{"formula": "TlCaCd4O(OH)6F5", "sg": "Pm", "xc": "r2SCAN+rVV10", "heat of formation [eV/atom]": -1.76}
{"formula": "CuFeSc₂O₆", "sg": "#8", "xc": "r2SCAN+U", "D_calc [g cm⁻³]": 4.56, "energy relative to competing phases [meV per atom]": 102}
{"formula": "VPdSb2", "sg": "P-3m1", "xc": "r2SCAN+rVV10", "volume per atom [A^3/atom]": 20.6}
{"formula": "TeO₃ (tellurium(VI) oxide)", "sg": "#15", "case": "(1 1 0) facet", "xc": "r2SCAN meta-GGA", "IP [eV]": 6.56}
{"formula": "CuInO₃", "sg": "#62", "xc": "r2SCAN+U", "maximum on-site magnetic moment [μB]": 0.89, "net magnetization [T]": 0.00, "E(lowest non-FM order) − E(FM) [meV per magnetic atom]": -219}
{"formula": "MgVBe₂", "sg": "#156", "xc": "r2SCAN meta-GGA", "remark": "the magnetic order is undecided", "magnetic moment [μB/atom]": 0.00}
{"formula": "Cu₂RhTiO₆", "sg": "#58", "xc": "r2SCAN meta-GGA", "magnetic moment [μB/atom]": 0.00}
{"formula": "PtIn₂GeS₅", "sg": "#2", "xc": "r2SCAN+rVV10", "volume per atom [A^3/atom]": 21.2}
{"formula": "Ba2VO4", "sg": "I4/mmm", "xc": "r2SCAN meta-GGA", "maximum on-site magnetic moment [μB]": 0.75, "net magnetization [T]": 0.00, "E(lowest non-FM order) − E(FM) [meV per magnetic atom]": -66}
{"formula": "TiW3Si2", "sg": "Fdd2", "xc": "r2SCAN meta-GGA", "D_calc [g cm⁻³]": 12.49, "energy relative to competing phases [meV per atom]": 30, "cohesive energy [eV/atom]": 6.66, "density of states at the Fermi level [per eV per atom]": 0.62}
{"formula": "NbRuSe₄", "sg": "#10", "xc": "r2SCAN+rVV10", "heat of formation [eV/atom]": -0.63}
{"formula": "CdZn₃O₄", "sg": "#121", "xc": "r2SCAN meta-GGA", "calculated VBM–CBM gap [eV]": 0.71, "experimental value": "CdZn3O4 (alloy, P63mc): band gap = 2.46 eV (film, near-band-edge luminescence)"}
{"formula": "V₈BC₁₃H₁₃Se₁₆", "sg": "#143", "xc": "r2SCAN meta-GGA", "remark": "the magnetic order is undecided", "maximum on-site magnetic moment [μB]": 1.25, "net magnetization [T]": 0.14, "absolute value of the spin polarization at EF [%]": 74, "E(lowest non-FM order) − E(FM) [meV per magnetic atom]": 0.0}
{"formula": "Cu₂TiO₄", "sg": "#141", "xc": "r2SCAN meta-GGA", "magnetic moment [μB/atom]": 0.00}
{"formula": "MgGaAlSnAs4", "sg": "I-4", "case": "light: sun, lifetime: 1, gap: HSE06, bands: semilocal", "xc": "a photovoltaic cell's simulation (drift-diffusion, with HSE06's gap and AMSET on r2SCAN's bands)", "power conversion efficiency (PCE) under sunlight [%]": 19.2, "Voc (solar illumination) [V]": 0.86, "short-circuit current per unit incident power under solar illumination [mA/W]": 278, "FF (solar illumination) [%]": 80}
{"formula": "La2ScNiPt2C4", "sg": "Pm", "xc": "r2SCAN meta-GGA", "heat of formation [eV/atom]": -0.56}
{"formula": "Ca₂Fe₃IrGe₄", "sg": "#1", "case": "double counting: fixed, bands: r2scan, kelvin: 600", "xc": "r2SCAN+DMFT at 600 K with a fixed double counting, paramagnetic", "calculated paramagnetic-phase band gap from dynamical mean-field theory [eV]": 0.0, "largest PM-state long-lived site magnetic moment along one axis calculated with DMFT [μB]": 1.36, "largest DMFT instantaneous local moment m_inst along the spin quantisation axis [μB]": 2.13}
{"formula": "V₂O₅ (divanadium pentoxide)", "sg": "#12", "case": "(1 0 1) facet", "xc": "r2SCAN meta-GGA", "surface energy [J/m^2]": 0.12}
{"formula": "As2TeSeS", "sg": "Cc", "case": "(110) surface", "xc": "r2SCAN+rVV10", "surface energy [J/m^2]": 0.39}
{"formula": "Fe₃WO₆", "sg": "#205", "xc": "r2SCAN+U", "volume per atom [A^3/atom]": 12.6}
{"formula": "FeCo₂Zn", "sg": "#225", "xc": "r2SCAN meta-GGA", "magnetic moment [μB/atom]": 1.39}
{"formula": "orthorhombic dicalcium silicide", "xc": "r2SCAN meta-GGA", "volume per atom [A^3/atom]": 27.5}
{"formula": "W₂Te₃", "sg": "#11", "xc": "r2SCAN+rVV10", "D_calc [g cm⁻³]": 9.87, "energy relative to competing phases [meV per atom]": 246, "cohesive energy [eV/atom]": 4.72, "density of states at the Fermi level [per eV per atom]": 0.21}
{"formula": "CoSn₂Si₂", "sg": "#147", "xc": "r2SCAN meta-GGA", "D_calc [g cm⁻³]": 5.71, "energy relative to competing phases [meV per atom]": 95, "cohesive energy [eV/atom]": 4.26, "density of states at the Fermi level [per eV per atom]": 0.29}